According to DFT-PBEsol, monoclinic ZrO2 in P21/c (remark: doubtful: it includes the strain energy of another functional's geometry) has an E$_{form}$ of -3.56 eV/atom. As measured, it has a formation enthalpy of -258.1 kcal/mol (monoclinic).
According to revTPSS, hexagonal ZrRe$_2$ in P6$_3$/mmc, no. 194 (remark: doubtful: it includes the strain energy of another functional's geometry) has an E$_{form}$ of -0.34 eV/atom.
At the DFT-PBE level, fluorite-type platinum dialuminide shows an E$_{form}$ of -0.89 eV/atom. When PtAl2 (Fm-3m) is measured, the formation enthalpy is -252 kJ/mol (quoted from the de Boer and Pretorius compilations).
According to DFT-PBE, monoclinic TaNbO$_5$ in P2/m, no. 10 has an E$_{form}$ of -2.73 eV/atom.
According to DFT-PBEsol, Ru3Pt in Pm-3m has an E$_{form}$ of 0.06 eV/atom.
According to PBE+D3(BJ), Cd2Hg3ZnSe6 in Cm has an E$_{form}$ of -0.36 eV/atom.
According to vdW-DF-C09, rhombohedral Hf$_5$Zr$_2$N$_7$ in R$\bar{3}$m, no. 166 (remark: doubtful: it includes the strain energy of another functional's geometry) has an E$_{form}$ of -2.22 eV/atom.
According to DFT-PBE, tetragonal PtCuAl$_2$ in P4/mmm, no. 123 (remark: doubtful: it includes the strain energy of another functional's geometry) has an E$_{form}$ of -0.60 eV/atom.
According to DFT-r2SCAN, HfTiV4H8 in I-4 has an E$_{form}$ of -0.33 eV/atom.
At the DFT-PBE level, MnP-type nickel monosilicide in Pnma, no. 62 (remark: doubtful: it includes the strain energy of another functional's geometry) shows an E$_{form}$ of -0.48 eV/atom. Experiment gives it a formation enthalpy of -0.464 eV/atom (298 K).
At the DFT-r2SCAN level, orthorhombic Cd$_2$HgS$_3$ in Cmc2$_1$, no. 36 shows an E$_{form}$ of -0.63 eV/atom.
At the PET-OMat-S (machine-learned potential) level, orthorhombic ordered Hf$_{0.5}$Ti$_{0.5}$NbGe$_4$ in C222, no. 21 shows an E$_{form}$ of -0.39 eV/atom.
At the DFT-PBE level, Cs4BiNbBr4Cl8 in C2/m shows an E$_{form}$ of -1.56 eV/atom.
At the PBE+D3 level, rhombohedral ordered Hg$_{0.5}$Zn$_{0.5}$Se$_{0.5}$Te$_{0.5}$ in R3m, no. 160 (remark: doubtful: it includes the strain energy of another functional's geometry) shows an E$_{form}$ of -0.32 eV/atom.
According to MACE-MPA-0 (machine-learned potential), monoclinic ordered Si$_{0.5}$Ge$_{0.2}$Sn$_{0.3}$ in Cm, no. 8 has an E$_{form}$ of 0.10 eV/atom.
According to DFT-PBEsol, cubic PtInGa in F$\bar{4}$3m, no. 216 has an E$_{form}$ of -0.48 eV/atom.
According to LAK, triclinic Al$_3$InGa$_2$As$_6$ in P1, no. 1 (remark: doubtful: it includes the strain energy of another functional's geometry) has an E$_{form}$ of -0.51 eV/atom.
According to DFT-PBEsol, hexagonal palladium(II) selenide in P6$_3$/mmc, no. 194 has an E$_{form}$ of -0.29 eV/atom.
According to DFT-PBE, orthorhombic tridymite (SiO2) in C2221 (remark: doubtful: it includes the strain energy of another functional's geometry) has an E$_{form}$ of -2.81 eV/atom. In experiments on SiO2 (alpha quartz, P3121), the formation enthalpy is -910.94 kJ/mol.
According to DFT (LDA), a two-dimensional structure of rhombohedral cadmium(II) iodide in R3m, no. 160 (1 layer) (remark: doubtful: it includes the strain energy of another functional's geometry) has an E$_{form}$ of -0.83 eV/atom.
At the rev-vdW-DF2 level, monoclinic Hf$_3$S$_2$Se$_2$Te$_2$ in C2/m, no. 12 shows an E$_{form}$ of -1.29 eV/atom.
According to DFT-r2SCAN, WMoO4 in Cm (remark: doubtful: it includes the strain energy of another functional's geometry) has an E$_{form}$ of -2.06 eV/atom.
According to PET-MAD-S 1.6 (machine-learned potential), orthorhombic ordered TiSi$_{0.75}$Ge$_{0.25}$ in Fmmm, no. 69 has an E$_{form}$ of -0.52 eV/atom.
At the DFT-PBEsol level, orthorhombic ordered Na$_{0.5}$Li$_{0.5}$H$_2$N in Fdd2, no. 43 shows an E$_{form}$ of -0.46 eV/atom.
At the SevenNet-l3i5 (machine-learned potential) level, orthorhombic Ta$_3$Ge$_4$Si$_2$ in C222, no. 21 shows an E$_{form}$ of -0.30 eV/atom.
At the DFT-PBE level, rhombohedral cadmium metastannate (remark: doubtful: it includes the strain energy of another functional's geometry) shows an E$_{form}$ of -1.35 eV/atom.
According to SevenNet-l3i5 (machine-learned potential), monoclinic ordered Ge$_{0.375}$Sn$_{0.375}$Si$_{0.25}$ in Cm, no. 8 has an E$_{form}$ of 0.07 eV/atom.
At the DFT-PBEsol level, Mg6As2PBr3 in R32 shows an E$_{form}$ of -0.78 eV/atom.
According to DFT (LDA), ordered WVS₂.₅Te₁.₅ in Cm, #8 (remark: doubtful: it includes the strain energy of another functional's geometry) has an E$_{form}$ of -0.69 eV/atom.
According to DFT-PBE, Na2CdSiO4 in Pmm2 (remark: doubtful: it includes the strain energy of another functional's geometry) has an E$_{form}$ of -1.54 eV/atom.
According to PET-OMAD-S (machine-learned potential), SnGe3 in R3m has an E$_{form}$ of 0.05 eV/atom.
At the LAK level, a two-dimensional structure of ordered W$_{0.5}$Mo$_{0.5}$Te$_{1.5}$S$_{0.5}$ (remark: doubtful: it includes the strain energy of another functional's geometry) shows an E$_{form}$ of -0.25 eV/atom.